When Pt₂In₃ (#164) is calculated with r2SCAN, the formation enthalpy is -0.60 eV atom⁻¹. We ran r2SCAN on Ta₅Ga₃ (#193) and found that its formation enthalpy is -0.24 eV atom⁻¹. In experiments on Ta5Ga3 (I4/mcm), the formation enthalpy is -226.4 kJ/mol (powder, direct synthesis calorimetry at 1373 K). When TiW2B4 (Immm) is calculated with r2SCAN, the ρ_calc is 11.41 g/cm^3, the ΔE vs. competing phases is 8 meV/atom, the energy of cohesion is 7.17 eV atom⁻¹ and the density of states at the Fermi level is 0.30 per eV per atom. We ran VASP (PBE) on TiN on 2.1 nm HfO2 and 0.5 nm SiO2, cap plane with 1 Y, oxygen plane with 1 N, contact plane with 4 Hf, second plane with 2 vacant and found that its threshold gate voltage is -0.195 V, its log₁₀(J_gate) is -1.90 A/cm², its channel charge density is 16.5 10¹²/cm² and its effective work function φ_eff is 4.00 eV. We ran vdW-DF-cx on RbKI (R3m) and found that its average volume per atom is 60.0 Å^3/atom. When B2 ScIr(111) surface is calculated with PBE, the E_vac − E_F is 3.80 eV. When 4H-SiC grown at T = 1550 °C with anion share 1 and doped with Al to 10^17.75 cm^-3 is calculated with VASP (PBEsol with hybrid band edges) (remark: in holes, at the solubility limit), the log10 of the doping limit in cm⁻³ is 16.93. When ordered Mg₀.₇₅Zn₀.₂₅O (#221) is calculated with r2SCAN, the bulk modulus B_0 is 173 GPa. When the (112) surface of CuPN2 (I-42d) is calculated with r2SCAN (remark: may be polar), the surface energy γ is 1.63 J/m^2. We ran r2SCAN+rVV10 on NaSbF4 (P21/c) and found that its single-particle level of the hole polaron measured from the VBM is 3.46 eV, its energy gain upon hole self-trapping is 1.48 eV and its hole polaron migration barrier is 0.49 eV. We ran r2SCAN on BaCeN₂ (#166) and found that its ρ_calc is 6.77 g/cm^3, its ΔE vs. competing phases is 36 meV/atom and its energy of cohesion is 5.14 eV atom⁻¹. When Zr2Au (I4/mmm) is calculated with r2SCAN, the ρ_calc is 9.93 g/cm^3, the ΔE vs. competing phases is -2 meV/atom, the energy of cohesion is 5.39 eV atom⁻¹ and the density of states at the Fermi level is 0.42 per eV per atom.